First-principles data

Hf2MoMnAl2 (Amm2) (+2% (010) biaxial strain) was studied in DFT-PBE, where its unit-cell parameter a equals 8.784 Å, its lattice constant b equals 5.176 Å, its lattice parameter c equals 9.085 Å, its calculated density equals 9.035 g/cm3, its mean NN distance equals 2.715 Å and its shortest bond length from Mo to its first coordination sphere equals 2.507 Å.

In3ClBr2 (P-6m2) was studied in DFT-PBEsol (remark: doubtful), where its electron band mass equals 0.18 m_0.

MnAu (Pm-3m) was studied in DFT (LDA), where its unit-cell parameter a equals 3.105 Å, its calculated density equals 13.97 g/cm3, its mean NN distance equals 2.689 Å, its shortest bond length from Au to its first coordination sphere equals 2.689 Å and its maximum first-shell Au–neighbour separation r_max equals 2.689 Å. Experiment gives it a = 3.255 Å (β, CsCl type).

FeBC (P6_3mc) was studied in DFT-PBEsol, where its net spin moment equals 0.91 Bohr magnetons per atom.

Ca2LaMn3O7 (Pmmm) was studied in PBE+U, where its volume per atom equals 13.9 Å3/atom.

MgInAlO4 (R3m) (at 1.5 GPa) was studied in DFT-PBEsol, where its volume per atom equals 11.3 Å3/atom.

ScAgO3 (P6_3cm) (at 4 GPa) was studied in DFT (LDA), where its calculated E_g equals 0.00 eV.

NaNi2P2O8 (P2_1/c) was studied in PBE+U, where its volume per atom equals 11.6 Å3/atom.

Within PBE0@PBE, GaN (P6_3/mmc) is found to have a calculated lowest direct band-gap energy E_dir of 3.548 eV. Measurements on GaN (P63mc) find a band gap of 3.45 eV (298 K, direct).

Within DFT (LDA), YGaN2 (P3m1) is found to have a volume per atom of 14.3 Å3/atom.

Within DFT (r2SCAN), Cu5NiSn2 (Pmm2) (+1.2% uniaxial strain along [001]) is found to have a calculated E_g of 0.00 eV.

Within PET-OMat-S+D3(BJ) (machine-learned potential), InGaSeTe (R3m) (+2.4% equibiaxial strain in (0001), other strain components zero) is found to have a strain energy of 9.147 meV atom⁻¹ and a ⟨σ_∥⟩ (tension positive) of 1.940 GPa.

Within rigid-ion Morse (force field), GeSi3O8 (C2) (+2% biaxial strain in the (001) plane, other dimensions held) is found to have a strain energy of 1.615 meV atom⁻¹ and a ⟨σ_∥⟩ (tension positive) of 0.850 GPa.

Within DFT (r2SCAN), AgCuAl2S4 (I-4) (in the AgCuGa2S4 lattice) is found to have a calculated E_g of 1.93 eV.

RhAgCd2 (Fm-3m) was studied in DFT (LDA), where its volume per atom equals 16.3 Å3/atom.

fluorite CaF2 was studied in WC, where its VRH Poisson's ratio equals 0.290, its longitudinal wave speed c_L in a polycrystal equals 6.609 km/s, its polycrystalline shear wave velocity equals 3.596 km/s and its Debye characteristic temperature from elastic data equals 504.8 K. In the lab, it shows a Poisson's ratio of 0.29 (cubic, polycrystal, 293 K), a longitudinal speed of sound of 6.68 km/s (fluorite, isotropic polycrystalline average), a transverse speed of sound of 3.67 km/s (295.5 K, Hill average of single-crystal constants) and a Debye temperature of 479 K (fluorite, calorimetric).

InGaTe3 (P6_3/mmc) was studied in SevenNet-0 (machine-learned potential), where its ΔH_f equals -0.20 eV/atom.

Within DFT-PBEsol, ordered Sn0.25Si0.75 (P3m1) (uniaxial [1-100] strain of +2.4%) is found to have a strain energy of 4.667 meV atom⁻¹ and a stress along the uniaxial loading direction (positive for tension) of 2.805 GPa.

Within rVV10, GeBiGa3Te7 (P3m1) is found to have a N(E) within ~0.4 eV of E_F of 0.467 states/eV per atom.

TaPbS2 (P6_3/mmc) (-1.6% (0001) biaxial strain) was studied in PET-MAD-S 1.6 (machine-learned potential), where its volume per atom equals 21.4 Å3/atom.

spherocobaltite (CoCO3) (in the MnCO3 lattice) was studied in DFT (r2SCAN), where its largest atomic spin magnetic moment equals 2.635 μ_B.

Within DFT-PBE, an ultrathin sheet of WSSe is found to have a ΔH_f of -0.44 eV/atom.

Al2AsSb (F-43m) was studied in r2SCAN+D3(BJ), where its electron band mass equals 0.14 m_0.

Mg2ZnO3 (P-3m1) was studied in rigid-ion Morse (force field) (remark: without LO-TO splitting), where its maximum zone-center phonon frequency (no LO-TO splitting) equals 713 cm⁻¹.

Within DFT-PBE, cubic SrTiO3 (Pm-3m) (+1.5% (001) biaxial strain) (remark: without LO-TO splitting) is found to have a maximum zone-center phonon frequency (no LO-TO splitting) of 508 cm⁻¹. When unstrained SrTiO3 (cubic perovskite, Pm-3m) is measured, the highest zone-centre phonon is 546 cm⁻¹ (earlier experimental reports).

wurtzite ZnS (P6_3mc) (-1.2% (11-20) biaxial strain) was studied in PBE+D3, where its volume per atom equals 19.6 Å3/atom. Experimentally, unstrained ZnS (P63mc) has a volume of 19.81 Å³/atom (diffraction).

Within DFT (r2SCAN), AgIn (P3m1) (uniaxial [0001] strain of +0.8%) is found to have a calculated E_g of 0.00 eV.

LiNiAl2 (Fm-3m) (in the LiIrAl2 lattice) was studied in DFT-PBEsol, where its mean NN distance equals 2.595 Å and its ⟨d_NN⟩ (Ni site, 8-fold coordination) equals 2.595 Å.

WNbS4 (P-6m2) was studied in MS2, where its N(E) within ~0.2 eV of E_F equals 0.447 states/eV per atom.

Mg2ZrSiO6 (R3) was studied in DFT (r2SCAN) (remark: doubtful), where its hole effective mass m_h* harmonically averaged over directions equals 2.598 m_0.

Mn5FeSn2 (Amm2) (at 15 GPa) was studied in DFT-PBE, where its calculated E_g equals 0.00 eV.

La3Ti2AlO9 (P-3m1) was studied in MACE-MPA-0 (machine-learned potential), where its volume per atom equals 11.9 Å3/atom.